Calculated properties

compound  symmetry  case  method  remark  ΔHf [eV/atom]  experiment
ZnCo₄Fe₂Si  P4/nmm, no. 129  2/2 superlattice  r²SCAN-L  doubtful: it includes the strain energy of another functional's geometry  -0.2  -
Sn₄MnOs  I422, no. 97  -  DFT (PBEsol)  -  0.0  -
Cs3Cu2I  P4/mmm  -  MACE-MPA-0 (machine-learned potential)  -  -0.2  -
MoP  P6₃/mmc, no. 194  -  r2SCAN meta-GGA  -  -0.6  -
NbAsP  Cm, no. 8  -  HSE06 hybrid DFT  -  -0.7  -
CdSe  P6₃/mmc, no. 194  -  MACE-MPA-0 (machine-learned potential)  -  -0.5  CdSe (P63mc): formation enthalpy = -140 kJ/mol (298 K, thermochemical tables)
SrBaSe₄Te₂  P2₁, no. 4  2/2 superlattice  WC  doubtful: it includes the strain energy of another functional's geometry  -1.0  -
WFeP₂  P6₃/mmc, no. 194  -  PET-OMat-S (machine-learned potential)  -  -0.5  -
NiPt₂Zr₃  P2₁/m, no. 11  -  r2SCAN meta-GGA  -  -0.9  -
ceria (CeO2)  Fm-3m  -  MACE-MPA-0 (machine-learned potential)  -  -3.6  formation enthalpy = -1088.7 kJ/mol (cerianite, 298.15 K)
SnGaIr₂  P6̄m2, no. 187  -  HSE06 hybrid DFT  doubtful: it includes the strain energy of another functional's geometry  -0.3  -
Mg2Ag3In  P-3m1  -  DFT (PBEsol)  -  -0.2  -
CuCoTi  Cmcm, no. 63  -  DFT (PBEsol)  -  -0.3  -
PdPtFe₂Ge₂  P4mm, no. 99  -  WC  -  -0.3  -
Nb₂ZrN  P4/nmm, no. 129  -  PET-OMAD-S (machine-learned potential)  -  -0.9  -
Hf₆GeBi₂  P6̄, no. 174  -  GAM  doubtful: it relaxed to a cell whose proportions differ from the given one's by over 8%  -0.1  -
Ni₂Nb  Fd3̄m, no. 227  -  r2SCAN meta-GGA  -  -0.2  -
GaAlIn₂Zr₄  Cmmm, no. 65  1/1 superlattice  HSE06 hybrid DFT  doubtful: it includes the strain energy of another functional's geometry  -0.4  -
GaAlRe₂Si₂  P4mm, no. 99  1/1 superlattice  PET-OMAD-S (machine-learned potential)  -  -0.4  -
In₃Zr  I4/mmm, no. 139  -  r2SCAN meta-GGA  -  -0.3  -
Ga₄In₂AuCuLa₂  Pmm2, no. 25  1/1 superlattice  optPBE-vdW  doubtful: it includes the strain energy of another functional's geometry  -0.5  -
Hf2IrPdSi2  P21/c  2 + 2 superlattice  HSE06 hybrid DFT  -  -1.2  -
TiHfN  P2/m, no. 10  -  DFT (PBEsol)  -  -1.4  -
Co₂LiSi  Fm3̄m, no. 225  -  HSE06 hybrid DFT  -  -0.2  -